Simulation summary

- C15 CaPd2: r2SCAN meta-GGA D(E) averaged from about 0.2 eV below to about 0.2 eV above E_F 0.486 states/eV per atom
- orthorhombic RuCoPdNi (Pmmm), (001)-plane biaxial strain: +1.5%: GGA-PBE D(E) averaged from about 0.2 eV below to about 0.2 eV above E_F 1.307 states/eV per atom, spin polarization near the Fermi level -23.17 %, maximum spin magnetic moment on a single atom 1.860 μB, E(ε) − E(0) 4.722 meV per atom, average in-plane stress (σ_xx + σ_yy)/2 (tensile > 0) 4.017 GPa
- cubic Li2IrCd (F-43m): rev-vdW-DF2 D(E) averaged from about 0.2 eV below to about 0.2 eV above E_F 0.355 states/eV per atom, Fermi velocity averaged over the Fermi surface 5.258 10⁵ m/s
- Sc5Al3N8 (R-3m): DFT-LDA (remark: doubtful: it includes the strain energy of another functional's geometry) E_f -2.05 eV per atom
- triclinic LiHZnP2O7 (P-1): MACE-MPA-0 (machine-learned potential) Voigt–Reuss–Hill shear modulus 27.57 GPa, VRH Young's modulus 71.76 GPa, ν_H 0.302, polycrystalline longitudinal elastic wave velocity v_l 5.523 km/s, S-wave velocity of the polycrystalline material 2.944 km/s, elastic Debye temperature θ_D 443.6 K
- rhombohedral In2BAl2N5 (R3m): DFT-LDA E_f -0.72 eV per atom
- orthorhombic HfTa2C3 (Cmcm): GGA-PBEsol D(E) averaged from about 0.4 eV below to about 0.4 eV above E_F 0.281 states/eV per atom, ΔE vs. I4/mmm order -7.733 meV per atom
- rock-salt ZrN (Fm-3m): GGA-PBE S-wave velocity of the polycrystalline material 4.523 km/s, elastic Debye temperature θ_D 650.9 K; vs measured: Debye temperature 515 K (calorimetric, heat capacity)
- trigonal ordered In0.25Al0.75N (P3m1), biaxially strained by -1.5% in the (0001) plane, cell otherwise fixed: GGA-PBEsol (remark: without LO-TO splitting) highest phonon wavenumber at q = 0 (without LO–TO splitting) 833 1/cm
- orthorhombic RuIrGeSi (Pmn2_1): GGA-PBEsol theoretical density 11.64 g/cm3, mean NN distance 2.452 Å, a-axis lattice constant 3.002 Å, unit cell dimension b 5.809 Å, c-axis length 6.444 Å, average distance from the Ir site to its 12 nearest neighbors 2.741 Å
- tetragonal Sc2TaVO8 (I-4): PET-MAD-S 1.6 (machine-learned potential) mean atomic volume 10.7 Å3/atom
- defect chalcopyrite cadmium gallium telluride (I-4), (100)-plane biaxial strain: -1%: HSE06@PBE calculated smallest valence-to-conduction band gap at the same k-point 1.854 eV